DFT results

| Formula | Symmetry | System | Functional | Remark | Result | observed |
|---|---|---|---|---|---|---|
| Zr3SnO8 | I-42m, No. 121 | - | GGA-PBE | - | ρ_calc 6.163 g/cc; average nearest-neighbor distance 2.053 Å; lattice parameter a 5.131 Å; lattice constant c 10.65 Å; average distance from the Sn site to its 4 nearest neighbors 2.001 Å | - |
| Tl4Au6S5 | P31m | - | GGA-PBEsol | - | ρ_calc 9.409 g/cc; average nearest-neighbor distance 2.532 Å; lattice parameter a 9.888 Å; lattice constant c 4.501 Å; average distance from the Tl site to its first coordination shell 3.541 Å | - |
| CaSrNb2O6 | Pmm2, No. 25 | - | GGA-PBE | - | ρ_calc 5.106 g/cc; average nearest-neighbor distance 2.149 Å; lattice parameter a 4.060 Å; b 8.109 Å; lattice constant c 4.045 Å; average distance from the Nb site to its 5 nearest neighbors 2.026 Å | - |
| NbOS | Cmmm, No. 65 | - | GGA-PBE | - | ρ_calc 4.989 g/cc; average nearest-neighbor distance 2.191 Å; lattice parameter a 6.790 Å; b 8.623 Å; lattice constant c 3.205 Å; average distance from the S site to its 3 nearest neighbors 2.450 Å | - |
| SrIr2 | Fd-3m | +2% biaxial strain in the (001) plane | GGA-PBEsol | - | ρ_calc 13.77 g/cc; average nearest-neighbor distance 2.844 Å; shortest center-to-vertex distance in the Sr coordination polyhedron 3.127 Å; longest Sr bond length in the first coordination shell 3.333 Å; perpendicular strain ε⊥ along the (001) normal -2.148 % | - |
| Mn2CoAuGe2 | P-6m2, No. 187 | - | GGA-PBEsol | not the ground state | ρ_calc 10.26 g/cc; average nearest-neighbor distance 2.456 Å; lattice parameter a 4.211 Å; lattice constant c 5.388 Å; average distance from the Au site to its 11 nearest neighbors 2.694 Å | - |
| Sn4S5Se3 | Pm | - | PBE+D3(BJ) | - | ρ_calc 5.084 g/cc; average nearest-neighbor distance 2.620 Å; lattice parameter a 6.458 Å; b 3.735 Å; lattice constant c 11.81 Å; interaxial angle β in the conventional cell 90.31 degrees | - |
| tetragonal strontium zirconium oxide | - | - | GGA-PBE | - | ρ_calc 5.317 g/cc; average nearest-neighbor distance 2.208 Å; lattice parameter a 5.809 Å; lattice constant c 8.396 Å; average distance from the Zr site to its 6 nearest neighbors 2.105 Å | density 5.3 g/cm³ (tetragonal perovskite, 1173 K, theoretical density), a = 5.85, c = 8.295 Å (tetragonal, high-temperature form, above 900 C) |
| MnFeTi4O8 | F-43m, No. 216 | +2% isotropic strain within the (001) plane | GGA-PBEsol | - | ρ_calc 4.712 g/cc; average nearest-neighbor distance 1.989 Å; shortest center-to-vertex distance in the Ti coordination polyhedron 2.027 Å; longest Ti bond length in the first coordination shell 2.052 Å; perpendicular strain ε⊥ along the (001) normal -2.785 % | - |
| KO3Br | R3m | - | GGA-PBEsol | - | ρ_calc 3.330 g/cc; average nearest-neighbor distance 1.918 Å; lattice parameter a 5.918 Å; lattice constant c 8.238 Å; average distance from the K site to its 12 nearest neighbors 3.138 Å | density 3.27 g/cm³ (hexagonal, 298 K), a = 6.02, c = 8.16 Å (G0_7 type) |
| BaCd2P2 | P-3m1, No. 164 | - | r²SCAN | - | ρ_calc 5.470 g/cc; average nearest-neighbor distance 2.787 Å; lattice parameter a 4.423 Å; lattice constant c 7.600 Å; average distance from the P site to its 4 nearest neighbors 2.691 Å | a = 4.402 Å (powder, Guinier X-ray diffraction) |
| ScBN2 | R-3m | - | DFT-LDA | - | ρ_calc 4.312 g/cc; average nearest-neighbor distance 1.956 Å; lattice parameter a 2.863 Å; lattice constant c 13.63 Å; average distance from the B site to its 6 nearest neighbors 1.899 Å | - |